Al2 Cu1 Li1 S2 Se2 (P$\bar{4}$, no. 81), 2 + 2 superlattice
functional: r2SCAN
formation energy: -1.12 eV per atom

Co1 Cu1 Mo2 (Pmm2, no. 25)
functional: RPA@r2SCAN
formation energy: 0.19 eV per atom

C2 Mn1 Mo3 Sn2 (P3m1, no. 156)
functional: PET-OMat-S (machine-learned potential)
formation energy: -0.01 eV per atom

Ag3 Sn1 (I4/mmm, no. 139)
functional: r2SCAN
formation energy: 0.04 eV per atom
expt.: Ag3 Sn1 (Pmmn): formation enthalpy = -18.8 kJ/mol (extrapolated from measurements at 327 to 427 K, at 298 K, by electromotive force measurements)

Br6 Cd1 Cs2 Mn1 (P$\bar{3}$m1, no. 164), 1 + 1 superlattice
functional: r2SCAN
formation energy: -1.67 eV per atom

Cr4 Ga1 (I4/m, no. 87)
functional: r2SCAN
formation energy: 0.20 eV per atom

Nb4 Pt1 (R$\bar{3}$m, no. 166)
functional: RPA@r2SCAN
formation energy: -0.22 eV per atom

Ag1 Au1 In4 (P4/nbm, no. 125), 1 + 1 superlattice
functional: PET-MAD-S 1.6 (machine-learned potential)
formation energy: -0.11 eV per atom

Cs2 I6 Ru1 (Fm$\bar{3}$m, no. 225)
functional: SevenNet-l3i5 (machine-learned potential)
formation energy: -0.89 eV per atom

Nb2Co (I4/mcm)
functional: r2SCAN
formation energy: -0.11 eV per atom

Au1 Sn2 Sr1 (Cmcm, no. 63)
functional: N12
formation energy: -0.48 eV per atom

Cu1 Ga1 N1 Sr1 (P4/nmm, no. 129)
functional: mBEEF
remark: doubtful: it includes the strain energy of another functional's geometry
formation energy: -0.51 eV per atom

Ba4 Bi1 O1 Sb1 (I4mm, no. 107)
functional: PBEsol
formation energy: -1.55 eV per atom

C1 Zn2 (Fm$\bar{3}$m, no. 225)
functional: RPA@r2SCAN
formation energy: 0.56 eV per atom

K1 O1 (Cmce, no. 64)
functional: PBEsol+D3(BJ)
remark: doubtful: it includes the strain energy of another functional's geometry
formation energy: -1.21 eV per atom
expt.: formation enthalpy = -496 kJ/mol for K2O2 (298 K)

Co1 Ru2 Sc3 (Cmmm, no. 65)
functional: PET-OMat-S (machine-learned potential)
formation energy: -0.46 eV per atom

ordered AgAl$_{0.5}$Ga$_{0.5}$S$_2$ (P222$_1$, no. 17), 2 + 2 superlattice
functional: WC
remark: doubtful: it includes the strain energy of another functional's geometry
formation energy: -0.64 eV per atom

C1 N1 Nb1 Zr1 (Pmma, no. 51)
functional: r2SCAN-L
remark: doubtful: it includes the strain energy of another functional's geometry
formation energy: -1.16 eV per atom

La1 O4 Ta1 (P2/c, no. 13)
functional: PBEsol
formation energy: -3.31 eV per atom

Ag1 La4 Mg1 Pb2 (P4/mmm, no. 123), 1 + 1 superlattice
functional: PBEsol
formation energy: -0.41 eV per atom

ordered RuPSe$_{0.5}$S$_{0.5}$ (Pc, no. 7), 2 + 2 superlattice
functional: r2SCAN
formation energy: -0.60 eV per atom

Ru1 Ta1 (P4/nmm, no. 129)
functional: HSE06
remark: doubtful: it includes the strain energy of another functional's geometry
formation energy: -0.31 eV per atom

Nb1 O4 Sc1 (P2$_1$2$_1$2, no. 18)
functional: PBEsol
formation energy: -3.11 eV per atom

As1 La1 Pd2 Sb1 (P4/nmm, no. 129)
functional: HSE06
formation energy: -1.14 eV per atom

Ag1 Cu1 Pd3 Sb1 (Pmmm, no. 47), 1 + 1 superlattice
functional: r2SCAN
formation energy: -0.22 eV per atom

As1 Cu1 P1 Zr2 (P3m1, no. 156), 2 + 2 superlattice
functional: r2SCAN
formation energy: -1.04 eV per atom

C1 P1 Y10 (R$\bar{3}$m, no. 166), 1 + 1 superlattice
functional: LDA
remark: doubtful: it includes the strain energy of another functional's geometry
formation energy: -0.27 eV per atom

Ag1 Hf4 Hg1 N2 (P$\bar{3}$m1, no. 164), 2 + 2 superlattice
functional: OFR2
formation energy: -1.06 eV per atom

RuPtCoNi2Al3 (R3m), 1 + 1 superlattice
functional: vdW-DF-cx
remark: doubtful: it includes the strain energy of another functional's geometry
formation energy: -0.52 eV per atom

N1 Y3 Zn1 (P4/mmm, no. 123)
functional: r2SCAN
formation energy: -0.86 eV per atom

ordered IrCoSi$_{0.5}$Ge$_{0.5}$ (P4/nmm, no. 129), 2 + 2 superlattice
functional: PBEsol
formation energy: -0.27 eV per atom

Sn1 Zr3 (P6$_3$/mmc, no. 194)
functional: r2SCAN
formation energy: -0.39 eV per atom